Computed values

[HISS] VNb2 in I4/mmm, No. 139: theoretical E_gap = 0.00 eV
[DFT-r2SCAN] Sr2CdO3 in I4/mmm, No. 139: volume per atom = 15.9 Å³/atom
[PET-OMat-S+D3(BJ) (machine-learned potential)] K2Li2TiTe4 in C222, No. 21: lowest Γ-point phonon frequency excluding acoustic modes (imaginary reported as negative) = 30.38 cm-1
[DFT-HSE06] Na2BaS2 in P-3m1, No. 164: theoretical E_g^dir = 4.029 eV
[DFT-r2SCAN] CdHg2Zn2Te5 in R3m (remark: without LO-TO splitting): top zone-centre optical mode = 186 cm-1
[DFT-HSE06] Cs4Na2Li2TeSe3 in Fmm2, No. 42: volume per atom = 33.5 Å³/atom
[DFT-HSE06] CsRbTeF6 in P3, -0.5% biaxial strain in the (0001) plane: theoretical E_g^dir = 6.206 eV
[DFT-PBEsol] CsNaSeF6 in P312, No. 149, +2% biaxial strain in the (0001) plane, other dimensions held: ε_s = 9.4
[DFT-r2SCAN] In7N3Sb4 in R3, at 4 GPa: volume per atom = 23.4 Å³/atom
[DFT-PBEsol] VRuNi2 in P4/mmm, No. 123: volume per atom = 11.6 Å³/atom
[DFT-PBEsol] AlGe in P-1: a = 4.241 Å, b lattice parameter = 4.251 Å, c = 5.723 Å, mass per unit volume = 3.962 g/cm3, mean nearest-neighbour distance = 2.488 Å
[DFT-r2SCAN] IrRhZn4Si2 in P-6m2: volume per atom = 14.6 Å³/atom
[PET-OMat-S (machine-learned potential)] Zr2VIn3 in R-3m, No. 166: Hill-averaged shear modulus G_H = 51.41 GPa, Young's modulus (Voigt–Reuss–Hill average) = 128.0 GPa, c11 = 136.2 GPa, c12 = 40.66 GPa, c13 = 62.20 GPa, c33 = 158.0 GPa
[DFT-HSE06] Sc2TeS in P63/mmc, -3.6% biaxial strain in the (0001) plane: theoretical E_gap = 0.00 eV
[DFT-HSE06] MgCeSn in I4/mmm, No. 139 (remark: doubtful): E_form = -0.95 eV atom⁻¹
[DFT-r2SCAN] Ga3AlP4 in Amm2, No. 38, on the lattice of Ga3AlAs4: theoretical E_gap = 1.54 eV
[optB88-vdW] IrNiSi2 in Pmm2, No. 25: E_form = -0.41 eV atom⁻¹
[DFT (LDA)] Mn3Si in P4/mmm, No. 123: volume per atom = 10.3 Å³/atom; vs measured: Mn3Si (Fm-3m): volume = 11.71 Å³/atom (diffraction)
[r²SCAN+D3(BJ)] alpha-ZnP2 in P4_32_12, No. 96, -1.5% uniaxial strain along [001]: ⟨ε_∞⟩ = 9.040, orientationally averaged refractive index in the long-wavelength limit = 3.007; vs measured: unstrained ZnP2 (P41212): refractive index = 3.115 (single crystal, at 632.8 nm, along c, 293 K)
[DFT-r2SCAN] K2MgTiTe4 in I-42m, No. 121: E_form = -1.06 eV atom⁻¹
[PET-MAD-S 1.6 (machine-learned potential)] BaMgBiF in P4/nmm, No. 129, +1% biaxial strain in the (001) plane: ΔE vs. the undeformed cell = 0.970 meV per atom, average in-plane normal stress (+ tensile, − compressive) = 0.567 GPa
[DFT-r2SCAN] GeSiC2 in R3m, No. 160, at 10 GPa: relative volume change = -4.747 %
[DFT-r2SCAN] Cs3F2Br in P-3m1: conduction-band effective mass = 0.42 m₀
[HISS] CuZnAl4 in I4_1/amd, No. 141: theoretical E_gap = 0.00 eV
[DFT (LDA)] InCdGaF6 in P312, No. 149: m_h* (harmonic average over directions) = 1.275 m₀
[GFN1-xTB (tight binding)] beta-Si3N4, -0.75% uniaxial strain along [11-20]: ΔE vs. the undeformed cell = 0.454 meV per atom, σ_uniaxial (tensile > 0) = -1.716 GPa
[DFT-r2SCAN] yuanjiangite (AuSn): ρ_0λ within the basal plane = 10.46 10⁻¹⁶ Ω m², c-axis resistivity scaling figure of merit (ρ_0λ) = 12.05 10⁻¹⁶ Ω m²
[optPBE-vdW] Ta2V2GeSi in P4mm: volume per atom = 15.2 Å³/atom
[DFT-PBEsol] HfTiGa2 in P4/mmm, No. 123: volume per atom = 16.4 Å³/atom
[HISS] KSmSe2 in R-3m: volume per atom = 31.1 Å³/atom
[HISS] InGa3Al4Sb8 in R3m, No. 160: theoretical E_g^dir = 1.199 eV, m_h* (harmonic average over directions) = 0.220 m₀
[DFT-PBEsol] ZrTi2W in P4/mmm, No. 123: volume per atom = 17.5 Å³/atom